We ran Boltzmann equation in r2SCAN on Si5C6 in R-3c, #167 (temperature: 300) and found that its avg. lattice thermal conductivity (LTC) at 300 K with the r2SCAN meta-GGA is 139.5 W m⁻¹ K⁻¹, its κ_lat along the lowest-conductivity axis (T = 300 K, BTE, r²SCAN) is 139.49 W m⁻¹ K⁻¹, its ratio of largest to smallest principal lattice thermal conductivity at 300 K from the phonon Boltzmann equation at the r²SCAN level is 1.00, its average phonon linewidth-to-frequency ratio at 300 K from the Boltzmann transport equation with r2SCAN is 0.18 % and its off-diagonal fraction κ_OD/κ_L at 300 K (BTE, r2SCAN) is 0.63 %. When K2CuVSe2S2 in C2/c (temperature: 300) is calculated with Boltzmann equation in r2SCAN, the avg. lattice thermal conductivity (LTC) at 300 K with the r2SCAN meta-GGA is 0.58 W m⁻¹ K⁻¹, the κ_lat along the lowest-conductivity axis (T = 300 K, BTE, r²SCAN) is 0.34 W m⁻¹ K⁻¹, the ratio of largest to smallest principal lattice thermal conductivity at 300 K from the phonon Boltzmann equation at the r²SCAN level is 2.75, the average phonon linewidth-to-frequency ratio at 300 K from the Boltzmann transport equation with r2SCAN is 6.51 % and the off-diagonal fraction κ_OD/κ_L at 300 K (BTE, r2SCAN) is 24.04 %. When PtSeS in F-43m, #216 (temperature: 300) is calculated with Boltzmann equation in r2SCAN, the avg. lattice thermal conductivity (LTC) at 300 K with the r2SCAN meta-GGA is 36.6 W m⁻¹ K⁻¹, the κ_lat along the lowest-conductivity axis (T = 300 K, BTE, r²SCAN) is 36.57 W m⁻¹ K⁻¹, the ratio of largest to smallest principal lattice thermal conductivity at 300 K from the phonon Boltzmann equation at the r²SCAN level is 1.00, the average phonon linewidth-to-frequency ratio at 300 K from the Boltzmann transport equation with r2SCAN is 0.25 % and the off-diagonal fraction κ_OD/κ_L at 300 K (BTE, r2SCAN) is 0.49 %. When AlWO4 in C2/m, #12 (temperature: 300) is calculated with Boltzmann equation in r2SCAN, the avg. lattice thermal conductivity (LTC) at 300 K with the r2SCAN meta-GGA is 33.9 W m⁻¹ K⁻¹, the κ_lat along the lowest-conductivity axis (T = 300 K, BTE, r²SCAN) is 19.58 W m⁻¹ K⁻¹, the ratio of largest to smallest principal lattice thermal conductivity at 300 K from the phonon Boltzmann equation at the r²SCAN level is 2.41, the average phonon linewidth-to-frequency ratio at 300 K from the Boltzmann transport equation with r2SCAN is 0.87 % and the off-diagonal fraction κ_OD/κ_L at 300 K (BTE, r2SCAN) is 1.39 %. When Cs2ZnTe2 in Ibam (temperature: 300) is calculated with Boltzmann equation in r2SCAN, the avg. lattice thermal conductivity (LTC) at 300 K with the r2SCAN meta-GGA is 0.72 W m⁻¹ K⁻¹, the κ_lat along the lowest-conductivity axis (T = 300 K, BTE, r²SCAN) is 0.40 W m⁻¹ K⁻¹, the ratio of largest to smallest principal lattice thermal conductivity at 300 K from the phonon Boltzmann equation at the r²SCAN level is 3.09, the average phonon linewidth-to-frequency ratio at 300 K from the Boltzmann transport equation with r2SCAN is 3.64 % and the off-diagonal fraction κ_OD/κ_L at 300 K (BTE, r2SCAN) is 9.30 %. We ran Boltzmann equation in r2SCAN on BP in R3m, #160 (temperature: 300) and found that its avg. lattice thermal conductivity (LTC) at 300 K with the r2SCAN meta-GGA is 380.8 W m⁻¹ K⁻¹, its κ_lat along the lowest-conductivity axis (T = 300 K, BTE, r²SCAN) is 318.89 W m⁻¹ K⁻¹, its ratio of largest to smallest principal lattice thermal conductivity at 300 K from the phonon Boltzmann equation at the r²SCAN level is 1.29, its average phonon linewidth-to-frequency ratio at 300 K from the Boltzmann transport equation with r2SCAN is 0.15 % and its off-diagonal fraction κ_OD/κ_L at 300 K (BTE, r2SCAN) is 0.04 %. In experiments on BP (F-43m), the thermal conductivity is 490 W/(m K) (295 K, time-domain thermoreflectance). When ZnBe5O6 in P31m, #157 (temperature: 300) is calculated with Boltzmann equation in r2SCAN, the avg. lattice thermal conductivity (LTC) at 300 K with the r2SCAN meta-GGA is 44.3 W m⁻¹ K⁻¹, the κ_lat along the lowest-conductivity axis (T = 300 K, BTE, r²SCAN) is 42.89 W m⁻¹ K⁻¹, the ratio of largest to smallest principal lattice thermal conductivity at 300 K from the phonon Boltzmann equation at the r²SCAN level is 1.10, the average phonon linewidth-to-frequency ratio at 300 K from the Boltzmann transport equation with r2SCAN is 0.49 % and the off-diagonal fraction κ_OD/κ_L at 300 K (BTE, r2SCAN) is 1.43 %. We ran Boltzmann equation in r2SCAN on CdGeN2 in Pna21, #33 (temperature: 300) and found that its avg. lattice thermal conductivity (LTC) at 300 K with the r2SCAN meta-GGA is 26.0 W m⁻¹ K⁻¹, its κ_lat along the lowest-conductivity axis (T = 300 K, BTE, r²SCAN) is 23.47 W m⁻¹ K⁻¹, its ratio of largest to smallest principal lattice thermal conductivity at 300 K from the phonon Boltzmann equation at the r²SCAN level is 1.17, its average phonon linewidth-to-frequency ratio at 300 K from the Boltzmann transport equation with r2SCAN is 0.74 % and its off-diagonal fraction κ_OD/κ_L at 300 K (BTE, r2SCAN) is 0.51 %.